formula	space group	theory	V0 (MLIP-relaxed structure) [Å³ per atom]	formation energy from a machine learning potential at its own optimized geometries [eV per atom]	MLIP energy above competing phases (MLIP-relaxed structures) [meV atom⁻¹]	measured
NaAl3Ti2O9	P-3	the learned potential PET-MAD, at its own relaxed structure and not DFT's	9.85	-3.163	47	-
Ta₄NbWTe₄	C2/m	the learned potential PET-MAD, at its own relaxed structure and not DFT's	23.11	-0.286	54	-
Ag₂RuVO₆	R3̄	the learned potential PET-OMATPES, at its own relaxed structure and not DFT's	12.23	-1.267	27	-
MoP₂O₈	Cm	the learned potential PET-MAD, at its own relaxed structure and not DFT's	13.95	-2.125	47	-
Cs₃ZrAs₂	Ibam	the learned potential PET-MAD, at its own relaxed structure and not DFT's	41.82	-0.742	51	-
RbSi₃BO₈	P2	the learned potential PET-MAD, at its own relaxed structure and not DFT's	14.22	-2.844	47	-
PbTaBO5	Cmcm	the learned potential PET-MAD, at its own relaxed structure and not DFT's	14.66	-2.409	157	-
Ca2La3Sb3As	P63/mcm	the learned potential PET-MAD, at its own relaxed structure and not DFT's	30.85	-1.399	36	-
Ni₃Os₃BeSi₂	P6̄2m	the learned potential PET-OMATPES, at its own relaxed structure and not DFT's	11.55	-0.223	159	-
Ta4AsTe5	Cm	the learned potential PET-MAD, at its own relaxed structure and not DFT's	26.92	-0.423	46	-
KPdS₂	Cmcm	the learned potential PET-MAD, at its own relaxed structure and not DFT's	24.33	-0.712	125	-
Li₁₁Sb₂N₇	P1	the learned potential PET-MAD, at its own relaxed structure and not DFT's	10.42	-0.443	62	-
RbCu₂F₅	Pmc2₁	the learned potential PET-MAD, at its own relaxed structure and not DFT's	16.59	-1.996	97	-
BaMn₂O₄	Ama2	the learned potential PET-OMATPES, at its own relaxed structure and not DFT's	13.06	-2.371	70	-
GdThTaO₆	Pc	the learned potential PET-OMATPES, at its own relaxed structure and not DFT's	13.50	-3.700	34	-
PdAu₂Te₃	P6₃/mcm	the learned potential PET-MAD, at its own relaxed structure and not DFT's	24.06	-0.051	155	-
Y₂NiAs₂	P6₃/mmc	the learned potential PET-OMATPES, at its own relaxed structure and not DFT's	20.62	-1.422	43	-
BaCuTi₂O₆	I4̄m2	the learned potential PET-MAD, at its own relaxed structure and not DFT's	13.29	-2.642	235	-
BaMg₂F₆	P6₃/mcm	the learned potential PET-MAD, at its own relaxed structure and not DFT's	14.87	-3.961	28	-
KCuHg₃S₄	Cm	the learned potential PET-MAD, at its own relaxed structure and not DFT's	24.45	-0.433	44	-
CsMnVO₄	R3̄m	the learned potential PET-OMATPES, at its own relaxed structure and not DFT's	19.64	-2.384	-20	-
Rb₂TlGaH₄	Pmc2₁	the learned potential PET-MAD, at its own relaxed structure and not DFT's	21.68	-0.177	82	-
Mg₂Co₂O₈H₇	P1	the learned potential PET-OMATPES, at its own relaxed structure and not DFT's	7.45	-1.504	25	-
Ca₂Ni₃F₁₂	R3̄	the learned potential PET-OMATPES, at its own relaxed structure and not DFT's	12.50	-2.792	18	-
AgMn₂O₄	Imma	the learned potential PET-OMATPES, at its own relaxed structure and not DFT's	11.48	-1.603	112	-
Pa₂Co₅B₄	Fmmm	the learned potential PET-OMATPES, at its own relaxed structure and not DFT's	11.23	-0.439	39	-
K2SbF5	Pc	the learned potential PET-MAD, at its own relaxed structure and not DFT's	20.84	-2.772	65	K2SbF5 (Cmcm): volume 17.31 Å³/atom (diffraction)
La₂Mg₂Co₁₅	R3̄m	the learned potential PET-OMATPES, at its own relaxed structure and not DFT's	13.84	0.032	87	-
TlCrF₄	C2/c	the learned potential PET-OMATPES, at its own relaxed structure and not DFT's	17.20	-2.738	49	-
SrMg₂Ag₂	I4/mmm	the learned potential PET-MAD, at its own relaxed structure and not DFT's	25.46	-0.132	105	-
AgTe₂O₅	C2/c	the learned potential PET-MAD, at its own relaxed structure and not DFT's	18.91	-0.723	139	-
SrMnIrO₆	P3̄1c	the learned potential PET-OMATPES, at its own relaxed structure and not DFT's	13.32	-1.757	-9	-